LDA gives BeZn$_3$Se$_4$ (space group P$\bar{4}$3m) a calculated smallest direct gap of 1.615 eV.

DD-r²SCANH predicts that K$_3$AsP$_2$ (space group C2/c) (-0.8% uniaxial strain along [100]) has a calculated smallest direct gap of 1.439 eV.

M06-SX gives Rb2CsNbO4 (space group I-42m) a calculated smallest direct gap of 5.029 eV.

ωB97X predicts that HSbTe$_2$ (space group C2/m) has a calculated smallest direct gap of 5.236 eV and a median photon energy of the optical transitions of 7.740 eV.

r²SCAN gives Ti$_3$Si$_4$C$_7$ (space group R3m) (+1.6% biaxial strain in the (0001) plane) a calculated smallest direct gap of 1.483 eV.

DD-RSH-CAM predicts that NbNO$_2$F$_6$ (space group C2/m) (at 0.5 GPa) has a calculated smallest direct gap of 10.14 eV.

HSEsol predicts that BaTlO$_6$I (space group P312) has a calculated smallest direct gap of 3.302 eV.

N12 gives orthorhombic tridymite (silica) (space group C222$_1$) (+1.8% shear strain between [001] and [100]) a calculated smallest direct gap of 6.189 eV. Measurements on unstrained SiO2 (P42/mnm) find an optical gap of 8.75 eV (single crystal, 290 K, optical absorption threshold).

B3PW91 gives cadmium tin phosphide chalcopyrite (-1% biaxial strain in the (100) plane) a calculated smallest direct gap of 1.497 eV. As measured, unstrained CdSnP2 (chalcopyrite, I-42d) has a band gap of 1.16 eV.

evGW@r²SCAN predicts that SnSi$_4$C$_5$ (space group P3m1) has a calculated smallest direct gap of 3.428 eV.

HSE06 gives α-Y2Si2O7 (space group P-1) (-1% uniaxial strain along [001]) a calculated smallest direct gap of 6.683 eV.

TPSS gives Ga$_2$O$_3$ (gallium(III) oxide) (space group Cmcm) (on the lattice of Al2O3) a calculated smallest direct gap of 3.040 eV. In experiments on unstrained Ga2O3 (β, C2/m), the smallest direct gap is 4.9 eV (ARPES).